K3Cu2O4 (Cmcm) / HSE06 (remark: doubtful) / calculated widest DOS gap near the Fermi level EF 1.826 eV
CsKCdPb (Ama2) / DD-r2SCANH / calculated widest DOS gap near the Fermi level EF 0.706 eV / calculated HOMO-LUMO gap 0.706 eV
tetragonal zircon BVO / SCAN+rVV10 / calculated widest DOS gap near the Fermi level EF 2.840 eV / calculated HOMO-LUMO gap 2.840 eV
ordered W0.5Mo0.5S0.5Se1.5 (Pmm2), Cl-for-S substitution (Cl_S), 1-in-8 replacement / DD-PBE0 / calculated widest DOS gap near the Fermi level EF 0.512 eV / total magnetization of the cell 1 μB / maximum local spin moment 0.433 μB
ordered ScTa0.5Nb0.5O4 (C2), N-for-O substitution (N_O) (site 4 of 4), 1-in-32 replacement / vdW-DF-C09 (remark: doubtful) / calculated widest DOS gap near the Fermi level EF 1.989 eV
SrTa4O11 (P6322), Mo substituting for Ta (site 2 of 2), 1 in 8 / HSE06 / calculated widest DOS gap near the Fermi level EF 2.420 eV / calculated HOMO-LUMO gap 2.420 eV / total magnetization of the cell 1 μB
ordered MoS1.5Se0.5 (P-6m2) / GFN1-xTB (tight binding) (remark: doubtful: it relaxed to a cell whose proportions differ from the given one's by over 8%) / calculated widest DOS gap near the Fermi level EF 0.683 eV / calculated HOMO-LUMO gap 0.683 eV [lab value: MoS1.5Se0.5 (alloy, P63/mmc): optical gap 1.79 eV (1 layer, photoluminescence)]
2H-tungsten telluride / r2SCAN+rVV10 / calculated widest DOS gap near the Fermi level EF 0.973 eV / calculated HOMO-LUMO gap 0.973 eV [lab value: WTe2 (1T', 6-layer polytype): band gap 0.06 eV (quantum spin Hall monolayer on bilayer graphene/6H-SiC, scanning tunneling spectroscopy)]